Simulation summary

compound, symmetry, case, functional, remark, result, experiment
RbTlCu2I4, I222, -, r2SCAN0, -, volume 39.3 Å³/atom, -
dicopper tin trisulfide, Cc, uniaxial strain ∥ [001]: +0.5%, MACE-MPA-0+D3(BJ) (machine-learned potential), -, "energy relative to the unstrained cell 0.087 meV/atom; uniaxial stress, positive in tension 0.289 GPa", -
In3Al3As5Sb, Cm, -, DFT-HSE06, -, calculated band gap 1.17 eV, -
silver aluminum telluride, P4_2/m, -, vdW-DF3-opt1, -, formation energy -0.20 eV/atom, -
MnGa4, Im-3m, +2% isotropic strain within the (001) plane, DFT-HSE06, -, "density of states within about 0.4 eV of the Fermi level 0.259 states/eV per atom; highest zone-centre vibration of the computed cell 314.1 cm⁻¹; largest spin moment on one atom 3.142 μB; energy relative to the unstrained cell 5.366 meV/atom; mean in-plane stress, positive in tension 2.397 GPa", "unstrained MnGa4 (cubic PtHg4 type, Im-3m): ordered moment 0.8 μB (for Mn, 1.5 K, neutron powder diffraction)"
Ca3HfZr2N6, C2/m, -, DFT-PBEsol, -, bulk modulus 177 GPa, -
NaLiMgTe2, I-4m2, -, SCAN+rVV10, -, volume 28.6 Å³/atom, -
ordered Zr0.5Ti0.5Cl2F, I4/mmm, -, DFT-r2SCAN, doubtful: the cell and its end members may not have kept one structure, energy of mixing from ZrTiF6 and ZrTiCl6 in the Fm-3m structure -26.89 meV/atom, -
ordered YIn0.5Al0.5, Amm2, -, r2SCAN+rVV10, doubtful: it includes the strain energy of another functional's geometry, formation energy -0.55 eV/atom, -
Ti2MoCu, Fm-3m, -, PET-OMat-S (machine-learned potential), -, shear modulus (Hill average) 54.62 GPa; Young's modulus (Hill average) 145.5 GPa; elastic constant C11 209.9 GPa; elastic constant C12 111.7 GPa; elastic constant C44 58.66 GPa; Poisson's ratio (Hill average) 0.332, -
Ag2Pt5Cu, I4/mmm, -, PET-OMAD-S (machine-learned potential), -, shear modulus (Hill average) 65.64 GPa; Young's modulus (Hill average) 178.2 GPa; elastic constant C11 335.4 GPa; elastic constant C12 121.5 GPa; elastic constant C13 177.1 GPa; elastic constant C33 252.7 GPa, -
TiNb2Ga, P4_2/mmc, -, HSEsol, -, density of states within about 0.2 eV of the Fermi level 0.828 states/eV per atom, -
zinc-blende beryllium selenide, F-43m, "(001) plane strained biaxially by +1%, remaining dimensions unchanged", DFT (LDA), -, "energy relative to the unstrained cell 1.959 meV/atom; mean in-plane stress, positive in tension 1.872 GPa", -
Mg3Zn3S2Se4, Cm, uniaxial strain ∥ [010]: +1%, DFT-r2SCAN, without LO-TO splitting, highest zone-center phonon 346 cm-1, -
ordered MnAl0.75In0.25, I4/mmm, -, DFT-PBEsol, -, volume 13.7 Å³/atom, -
SrLaCu2Sb2, P-3m1, -, DFT (LDA), -, volume 23.9 Å³/atom, -
CdAsSe3, R-3, -, rVV10, -, formation energy -0.18 eV/atom, -
ordered AlP0.75As0.25, P-4m2, uniaxial strain ∥ [100]: +1.6%, revTPSS, -, "energy relative to the unstrained cell 1.971 meV/atom; uniaxial stress, positive in tension 1.869 GPa", -
NbVW2, F-43m, -, DFT-r2SCAN, -, electrons' mean free path at 300 K 9.075 nm, -
InGaAl4N5As, Cm, -, DFT-r2SCAN, -, density 4.680 g/cm³; mean distance to the nearest neighbour 1.952 Å; lattice constant a 17.85 Å; lattice constant b 3.296 Å; lattice constant c 5.277 Å; β of the conventional cell 90.39 °, -
BeHg3TeS3, R3m, -, DFT-HSE06, -, calculated smallest direct gap 1.276 eV, -
Sn3TiS2Se3, P3m1, -, rVV10, -, lowest optical phonon at the zone centre (negative if imaginary) 18.36 cm⁻¹, -
In2AlNAs2, P3m1, -, DFT-PBEsol, -, lowest optical phonon at the zone centre (negative if imaginary) 36.50 cm⁻¹, -
MgWRh2, P4/mmm, -, DFT-PBEsol, -, volume 14.6 Å³/atom, -